DFT results

At the HSE06 level, a (010) film of CdGeN2 (about 14 Å thick (on the ordered crystal's own axes), with Zn for the outermost Cd) shows a VBM depth below vacuum of 6.84 eV. At the r2SCAN level, the (100) surface of Rh$_2$Pt (space group Pnma, no. 62) (10.8 Å slab) shows a density of states within about 0.2 eV of the Fermi energy of 1.648 states/eV per atom. At the LDA level, a (100)-oriented film of CaMgGa$_2$Al (thickness ≈ 11 Å, In substituted for the outermost Al) shows a workfunction of 4.14 eV. According to r²SCAN+SOC, the (100) surface of Ba$_2$Sr$_3$Ca$_4$ (space group C2/m, no. 12) (8.3 Å slab) has a density of states within about 0.2 eV of the Fermi energy of 1.384 states/eV per atom. At the r2SCAN level, an O dopant on a N site (O$_{\mathrm{N}}$) in HfN (space group P6$_3$/mmc, no. 194) (1-in-16 replacement) shows a density of states within about 0.4 eV of the Fermi energy of 0.186 states/eV per atom. At the PET-MAD-S 1.6 (machine-learned potential) level, BaPdP (space group I41md) shows an atomic volume of 24.1 Å3/atom. According to HSE06, a neutral vacant Au site (Va$_{\mathrm{Au}}$) in Ba$_2$AuO$_2$I (space group R$\bar{3}$m, no. 166) (relative to the pure elements, supercell of 24 atoms) (remark: doubtful: it includes the strain energy of another functional's geometry) has a defect formation energy of 2.77 eV. According to r2SCAN, the (010) surface of ordered PbSe$_{0.5}$Te$_{0.5}$ (space group C2/m, no. 12) (4.4 Å slab) has a VBM depth below vacuum of 4.97 eV. According to HSE06, the (010) surface of CaLaNiCu (space group Amm2, no. 38) (7.9 Å slab) (remark: doubtful: it includes the strain energy of another functional's geometry) has a surface energy γ of 0.87 J m-2. According to rev-vdW-DF2, a neutral Sn-on-W antisite (next to 1 S and 5 Se) in W3SnS4Se4 (space group Pm) (24-atom cell, from the pure elements) (remark: doubtful: it includes the strain energy of another functional's geometry) has a defect formation energy of 4.17 eV. According to SevenNet-0 (machine-learned potential), Sc8C2O (space group C2/m) has a Voigt–Reuss–Hill shear modulus of 42.19 GPa, a polycrystalline Young's modulus (Hill) of 112.1 GPa, a ν (Hill average) of 0.329, an aggregate compressional wave velocity V$_P$ of 7.012 km s⁻¹, a polycrystalline shear wave velocity of 3.542 km s⁻¹ and a Debye temperature from elastic wave velocities of 451.6 K. According to r2SCAN, an Ag dopant on a Ru site (Ag$_{\mathrm{Ru}}$) (site 1 of 2) in Ru$_3$Rh$_2$CoAl$_6$ (space group C2/m, no. 12) (1-in-6 replacement) has a density of states within about 0.4 eV of the Fermi energy of 0.227 states/eV per atom. At the PBEsol level, an Au dopant on a Si site (Au$_{\mathrm{Si}}$) in full-Heusler MnCo$_2$Si (1-in-8 replacement) shows a density of states within about 0.4 eV of the Fermi energy of 0.459 states/eV per atom, a spin polarisation of the electronic states near the Fermi level of 50.70 %, a total spin moment m$_s$ of the cell of 37.03 μB and a highest spin moment of any atom of 2.948 μB. At the PBEsol level, the (100) surface of RhCo$_5$Ni$_2$ (space group Pmmn, no. 59) (10.1 Å slab) shows a workfunction of 5.14 eV. At the PBEsol level, Cr$_2$ZrS$_4$ (space group C2/m, no. 12) shows a ΔE$_f$ of -1.01 eV/atom. According to PBEsol, a Pb dopant on a Ga site (Pb$_{\mathrm{Ga}}$) in Ta$_4$GaP (space group P4/mcc, no. 124) (1-in-4 replacement) has an energy of substitution of 3.10 eV. According to PET-MAD-S 1.6 (machine-learned potential), the (10$\bar{1}$0) surface of NiCuSb$_2$ (space group P$\bar{3}$m1, no. 164) (10.5 Å slab) has a surface energy γ of 0.77 J m-2. At the CAM-B3LYP level, Cd3HgS4 (space group Amm2) shows a calculated bandgap of 4.29 eV. According to MACE-MPA-0 (machine-learned potential), a neutral vacant Mo site (Va$_{\mathrm{Mo}}$) (next to 3 S and 3 Se) in ordered TiMoS$_{2.5}$Se$_{1.5}$ (space group P3m1, no. 156) (relative to the pure elements, supercell of 36 atoms) (remark: doubtful: it includes the strain energy of another functional's geometry) has a defect formation energy of 4.35 eV. According to PBEsol, PtB (space group I4/mmm) has an atomic volume of 13.5 Å3/atom. In the lab, PtB (P63/mmc) shows a volume of 9.91 Å³/atom (diffraction). According to HSEsol, a neutral vacant Fe site (Va$_{\mathrm{Fe}}$) in ScRuFe$_2$C (space group P4/mmm, no. 123) (supercell of 30 atoms) has a density of states within about 0.4 eV of the Fermi energy of 0.407 states/eV per atom, a spin polarisation of the electronic states near the Fermi level of -27.43 %, a total spin moment m$_s$ of the cell of 24.4 μB and a highest spin moment of any atom of 2.800 μB. According to HSE06, the (010) surface of Cd$_2$ZnTe$_3$ (space group Cc, no. 9) (13.5 Å slab) has an avg. NN distance r$_{NN}$ of 2.694 Å, a slab thickness d between the centres of the outermost atoms of 11.91 Å and a minimum interatomic distance of 2.602 Å. At the PBEsol level, the (11-20) surface of CoAu2AgIn (space group P3m1) (6.5 Å film) shows a calculated bandgap of 0.00 eV. According to r2SCAN, a neutral Pd vacancy in Mg5Pd4In4 (space group P-1) (26-atom cell) has a mean outward NN displacement Δr around the defect of -0.058 Å and a largest atomic shift in the host crystal of 0.181 Å. At the PBEsol level, a Lu dopant on a Mn site (Lu$_{\mathrm{Mn}}$) in MnFe$_2$Si (space group Fm$\bar{3}$m, no. 225) (1-in-8 replacement) shows a density of states within about 0.4 eV of the Fermi energy of 0.732 states/eV per atom, a spin polarisation of the electronic states near the Fermi level of 74.53 %, a total spin moment m$_s$ of the cell of 20 μB and a highest spin moment of any atom of 2.482 μB. According to LDA, the (110) surface of Nb$_5$Ir$_4$Pd (space group P4/mmm, no. 123) (8.0 Å slab) (remark: doubtful: it includes the strain energy of another functional's geometry) has a surface energy γ of 3.23 J m-2. According to PBEsol, a Pt dopant on an Ir site (Pt$_{\mathrm{Ir}}$) in Y$_2$IrPd$_3$Ga$_4$ (space group P$\bar{4}$m2, no. 115) (1-in-4 replacement) has an energy of substitution of -0.61 eV. At the r2SCAN level, a Si dopant on a Ge site (Si$_{\mathrm{Ge}}$) in Sc$_5$Ge$_2$Te$_2$ (space group Cmce, no. 64) (1-in-8 replacement) shows a density of states within about 0.4 eV of the Fermi energy of 0.787 states/eV per atom. According to HSE06, a Cr dopant on a W site (Cr$_{\mathrm{W}}$) in HfWSi (space group Pnma, no. 62) (1-in-8 replacement) has a density of states within about 0.4 eV of the Fermi energy of 0.307 states/eV per atom. According to HSE06, NbMoSi (space group P$\bar{6}$2m, no. 189) (remark: doubtful: it includes the strain energy of another functional's geometry) has a ΔE$_f$ of -0.64 eV/atom. At the r²SCAN-L level, HfTi3Al2C2 (space group P3m1) shows a density of states within about 0.4 eV of the Fermi energy of 0.383 states/eV per atom. At the vdW-DF-cx level, the (11$\bar{2}$0) surface of ordered Rb$_{0.5}$K$_{2.5}$P (space group P3m1, no. 156) (11.3 Å slab) (remark: doubtful: it includes the strain energy of another functional's geometry) shows a surface energy γ of 0.40 J m-2.